Task: estimate the BLYP result for zinc-blende gallium arsenide.
Answer: unit-cell edge length a 5.859 Å
Experiment gives it a = 5.653 Å (zincblende, table headed low temperature).

Task: estimate the B3LYP result for Pd2Al (Pnma).
Answer: atomic volume 15.1 Å3/atom

Q: What does r²SCAN0 give for black orthorhombic cesium lead iodide?
A: The E<sub>form</sub> is -1.25 eV/atom.
In experiments on CsPbI3 (Pnma), the formation enthalpy is -538.9 kJ/mol (solution calorimetry in DMSO).

Q: What does B3LYP give for LiNiPO<sub>4</sub> (lithium nickel phosphate) (Pnma, #62) (remark: without LO-TO splitting)?
A: The highest-frequency Γ mode without LO–TO splitting is 1135 1/cm.

Q: What does DFT-r2SCAN give for zinc-blende indium phosphide?
A: The longitudinal sound velocity is 4.93 km s⁻¹, the v<sub>T</sub> is 2.70 km s⁻¹ and the characteristic Debye temperature Θ is 301 K.
When it is measured, the longitudinal speed of sound is 5.13 km/s, the transverse speed of sound is 3.08 km/s and the Debye temperature is 321 K (zincblende, 300 K).

Task: estimate the AM05 result for HgCl<sub>2</sub> (mercuric chloride) (Pnma, #62) (remark: it relaxed far from the starting structure).
Answer: atomic volume 51.4 Å3/atom
Experimentally, it has a volume of 27.37 Å³/atom (diffraction).

Task: estimate the r²SCANh result for MnGeAs2 (I-42d).
Answer: calculated minimum direct energy gap 2.00 eV

Q: What does SCAN give for B11 ZrAg?
A: The unit-cell edge length a is 3.481 Å and the lattice parameter c is 6.547 Å.
Measurements on ZrAg (P4/nmm) find a = 3.468, c = 6.603 Å (diffraction).